Calculated properties

Within optPBE-vdW, Ag2Ga2SSe3 [C2] is found to have a volume of 25.0 Å³/atom.

SiF4 [I-43m] (at 4 GPa) was studied in PET-MAD-S 1.6+D3(BJ) (machine-learned potential), where its volume equals 12.3 Å³/atom. As measured, SiF4 (I-43m) at ambient pressure has a volume of 15.83 Å³/atom (diffraction).

CaAg3Zn2 [Cmmm] was studied in optB88-vdW, where its volume equals 19.2 Å³/atom.

ScPt2Zn3 [P6/mmm] was studied in TM, where its volume equals 15.9 Å³/atom.